Within PBEsol, ordered TiSi0.5Ge0.5 in #47 (P = 10 GPa) (remark: doubtful) is found to have a DOS at the Fermi level of 0.510 states/eV per atom.

Within MACE-MPA-0 (machine-learned potential), Gd2GaAlO6 in Cm is found to have a modulus of rigidity (Hill average) of 58.79 GPa and a Young's modulus (Voigt–Reuss–Hill average) of 154.7 GPa.

Within PBEsol, Fe4Co in #69 (uniaxial strain ε = +1.5% along [100]) is found to have a cell length a of 2.831 Å, a length of lattice vector b of 3.934 Å, a lattice parameter c of 19.67 Å, a volumetric mass density of 8.562 g/cm³, an average nearest-neighbor distance of 2.418 Å and a distance from cobalt to the closest atom in its first coordination shell of 2.415 Å.

Sn2ZrTiO6 in #99 was studied in HSE06, where its calculated band-gap energy equals 2.1 eV.

Experimentally, ZnS (R3m) has a volume of 19.85 Å³/atom (15-layer polytype, diffraction). Within PBE, 15R-zinc sulphide is found to have a volume per atom of 20 Å³ per atom.

Within LAK, In2GaAlSb4 in R3m (remark: doubtful: it includes the strain energy of another functional's geometry) is found to have a ΔHf of -0.3 eV atom⁻¹.

Within PET-OMAD-S (machine-learned potential), RuSi (ruthenium monosilicide) in #225 is found to have an E − E(P213) of 682.8 meV atom⁻¹.

Within PBE0@PBE, InAlO3 in #8 is found to have a calculated direct band gap of 4.475 eV.